Calculated properties

| crystal | space group | case | functional | remark | result | experiment |
|---|---|---|---|---|---|---|
| delafossite CuInO2 | R-3m | - | hybrid DFT (HSE06) | - | theoretical least direct gap 2.68 eV; theoretical band gap with spin-orbit coupling 1.72 eV | - |
| ordered Mg0.75Cd0.25Po | P-43m | - | r²SCAN+rVV10 | - | magnetic moment 0.00 μB per atom | - |
| SiO2 (silicon(IV) oxide) | Immm | - | DFT (r2SCAN) | - | formation energy -2.99 eV per atom | SiO2 (α quartz, P3121): formation enthalpy -911 kJ/mol (298.15 K) |
| MnBe | Pm-3m | double counting: fixed, bands: r2scan, kelvin: 600, wavelength: 5000 | r²SCAN+DMFT at 600 K with a fixed double counting | - | paramagnet's gap in DMFT's optics 0.0 eV; reflectance at 5000 nm by DMFT 86 %; absorption coefficient at 5000 nm by DMFT 32.2 per μm; weight of the conductivity under 0.5 eV by DMFT, as a share of the bands' 35 %; solar absorptance of a metal's flat surface by DMFT 39 %; daylight transmittance of a metal's 10 nm film by DMFT 24 % | - |
| ordered PrI0.5Br0.5Cl2 | Pm | - | Boltzmann equation in r²SCAN+rVV10 | - | share of the lattice thermal conductivity that is tunnelling between modes at 300 K by the Boltzmann equation in r2SCAN 8.78 %; ratio of the lattice thermal conductivity in r2SCAN with dispersion forces at 300 K in the best direction to that in the worst 1.9; lattice thermal conductivity in r2SCAN with dispersion forces at 300 K in the worst direction 1.06 W/(m K); mean width of the phonons, as a share of their frequency, in r2SCAN with dispersion forces at 300 K 2.7 %; mean lattice thermal conductivity at 300 K by the Boltzmann equation in r2SCAN 1.47 W/(m K) | - |
| Ta2Ru4ZnSn | R-3m | - | HSE06, harmonic | - | zero-point energy by HSE06 33.9 meV per atom; lowest phonon among the waves that double the cell (negative if imaginary) by HSE06 68 cm⁻¹; top of the phonon spectrum by HSE06 259 cm⁻¹; root-mean-square displacement of Sn along one axis at 0 K by HSE06 0.0296 Å; mean force constant of Sn by HSE06 249 N/m; root-mean-square displacement of Sn along one axis at 298 K by HSE06 0.053 Å | - |
| Pd3SnO8 | C2/m | - | DFT (r2SCAN) | - | shear modulus 25 GPa; Young's modulus 65 GPa | - |
| Tl4O3 | P21/m | - | DFT (r2SCAN) | - | volume 20.5 Å³ per atom | - |
| GaSiTe | R-3m | - | hybrid DFT (HSE06) | - | theoretical least direct gap 1.52 eV | - |
| InGa2Se3S | Cc | NSP calculation | r²SCAN+rVV10 | - | formation energy -0.68 eV per atom | - |
| CsRb2GaOS2 | P21/c | temperature: 300 | hybrid DFT (HSE06) | - | lattice thermal conductivity in its best direction at 300 K by the Boltzmann equation in HSE06 0.40 W/(m K); mean lattice thermal conductivity with one isotope of each element at 300 K by the Boltzmann equation in HSE06 0.37 W/(m K); share of the heat-carrying phonons' scattering that is by four-phonon collisions at 300 K by the Boltzmann equation in HSE06 19.6 %; free path beyond which half of the heat is carried at 300 K by the Boltzmann equation in HSE06 5.4 nm; lattice thermal conductivity along a at 300 K by the Boltzmann equation in HSE06 0.38 W/(m K); lattice thermal conductivity along b at 300 K by the Boltzmann equation in HSE06 0.33 W/(m K) | - |
| NaNi2O4 | P21/m | temperature: 300 | Boltzmann equation in PET-OMat, on a structure that the potential relaxed and DFT didn't | - | mean lattice thermal conductivity at 300 K by the Boltzmann equation in a learned potential 9.72 W/(m K); lattice thermal conductivity in its best direction at 300 K by the Boltzmann equation in a learned potential 15.81 W/(m K); lattice thermal conductivity in its worst direction at 300 K by the Boltzmann equation in a learned potential 2.59 W/(m K); ratio of the best direction's lattice thermal conductivity to the worst's at 300 K by the Boltzmann equation in a learned potential 6.10; mean lattice thermal conductivity with one isotope of each element at 300 K by the Boltzmann equation in a learned potential 9.89 W/(m K); mean width of the phonons, as a share of their frequency, at 300 K by the Boltzmann equation in a learned potential 1.41 % | - |
| BeTe (beryllium telluride) | P63mc | - | r²SCAN+rVV10 | - | formation energy -0.46 eV per atom | - |
| LuY2Au6 | I4/mmm | - | DFT (r2SCAN) | - | density 13.81 g/cm³; energy above competing phases 2 meV/atom; cohesive energy 4.57 eV/atom; states at Fermi level 0.34 per eV per atom | - |
| CaSiN2 (calcium silicon nitride) | I-42d | - | DFT (r2SCAN) | - | volume 12.0 Å³ per atom | CaSiN2 (Pbca): volume 12.11 Å³/atom (150 K, diffraction) |
| CaO (calcia) | P63/mmc | temperature: 300, grain: 20 | DFT (r2SCAN) | - | lattice thermal conductivity along c at 300 K by the Boltzmann equation in r2SCAN 64.49 W/(m K) | CaO (Fm-3m): thermal conductivity 27 W/(m K) (300 K) |
| CaAgNiReO6 | P21 | temperature: 300 | Boltzmann equation in r²SCAN+U | without scattering by spins | mean lattice thermal conductivity at 300 K by the Boltzmann equation in r2SCAN+U 2.88 W/(m K); lattice thermal conductivity in its worst direction at 300 K by the Boltzmann equation in r2SCAN+U 2.65 W/(m K); ratio of the best direction's lattice thermal conductivity to the worst's at 300 K by the Boltzmann equation in r2SCAN+U 1.16 | - |
| FeCoB | Fmmm | - | DFT (r2SCAN) | - | largest atomic moment 2.40 μB; size of the spin polarisation at Fermi level 59 %; lead of parallel spins over the best other order 102 meV per magnetic atom | - |
| MgPd3O7 | P-1 | - | r²SCAN with the gap of HSE06, with independent particles | - | film's extinction coefficient k at 365 nm 1.19; film's refractive index n at 365 nm 3.67 | - |
| Ca4Ta3NbN8 | R-3m | (01-12) surface | DFT (r2SCAN) | - | surface energy 1.03 J/m² | - |
| K2LaMoO5 | Pnma | - | DFT (r2SCAN) | - | density 4.64 g/cm³; energy above competing phases 179 meV/atom; cohesive energy 5.24 eV/atom | - |
| Gd2O3 (gadolinium(III) oxide) | R-3c | - | DFT (r2SCAN) | - | magnetic moment 0.00 μB per atom | - |
| Ag3Cu8AuO6 | C2/m | temperature: 600, bands: hse06, doping: 19 | Boltzmann transport with scattering in proportion to the density of states (r²SCAN's bands fitted to HSE06's, with spin-orbit coupling) | - | Seebeck coefficient with 10¹⁹ electrons per cm³ at 600 K, with scattering in proportion to the density of states -383 μV/K; Seebeck coefficient with 10¹⁹ holes per cm³ at 600 K, with scattering in proportion to the density of states 308 μV/K | - |
| ordered Mg0.5Zn0.5P2 | P41 | - | HSEsol | - | theoretical band gap 2.05 eV | - |